Computed values

DFT-PBEsol predicts that orthorhombic B5N3P2 (space group Imm2) has a Debye temperature from elastic wave velocities of 1362 K.
SevenNet-0 (machine-learned potential) gives tetragonal AlPt2Nb (space group P4/mmm) a formation enthalpy of -0.83 eV atom⁻¹.
MACE-MPA-0 (machine-learned potential) predicts that rhombohedral ordered Mg0.4Cd0.6S0.8Se0.2 (space group R3m) has a bulk modulus B of 50 GPa.
AM05 gives rhombohedral ZrP (space group R3m) an average volume per atom of 18.1 Å3/atom. Experimentally, ZrP (Fm-3m) has a volume of 18.30 Å³/atom (diffraction).
DFT-HSE06 predicts that monoclinic PbLi2GeS3Se (space group Cm) (biaxially strained by +1% in the (010) plane) has a computed electronic band gap of 2.75 eV.
DFT-PBEsol predicts that hexagonal TiN (space group P-62m) has a computed electronic band gap of 0.00 eV. In the lab, TiN (rock-salt (B1), Fm-3m) shows a band gap of 0 eV (a metal, no gap).
SOGGA gives tetragonal Al4FeMn (space group P4/mmm) an average volume per atom of 12.7 Å3/atom.
DFT-PBEsol predicts that C40 CrSi2 (remark: without LO-TO splitting) has a highest Γ-point phonon frequency of 483 cm^-1. In experiments on CrSi2 (P6222), the highest zone-centre phonon is 456 cm⁻¹ (single crystal, 295 K, circularly polarised Raman).
PET-MAD-S 1.6 (machine-learned potential) predicts that trigonal ordered CGe0.5Si4.5 (space group P3m1) has a C44 of 57.47 GPa, an isotropic Poisson ratio (VRH) of 0.240, a theoretical Vickers hardness (H_v, empirical model) of 9.734 GPa, a longitudinal wave speed c_L in a polycrystal of 8.136 km/s, a transverse acoustic velocity v_T in polycrystalline form of 4.759 km/s and a Debye temperature from elastic wave velocities of 611.2 K.
PET-OMat-S (machine-learned potential) gives orthorhombic MnV3 (space group Cmmm) a lowest q = 0 optical phonon frequency ν_opt (minus sign if imaginary) of 128.2 cm^-1.
LDA+SOC predicts that tetragonal IrNbTa2 (space group P4/mmm) has a computed electronic band gap of 0.00 eV.
DFT-HSE06 predicts that rhombohedral SnNiO3 (space group R-3) (-2.25% [11-20] uniaxial strain) (remark: without LO-TO splitting) has a highest Γ-point phonon frequency of 658 cm^-1.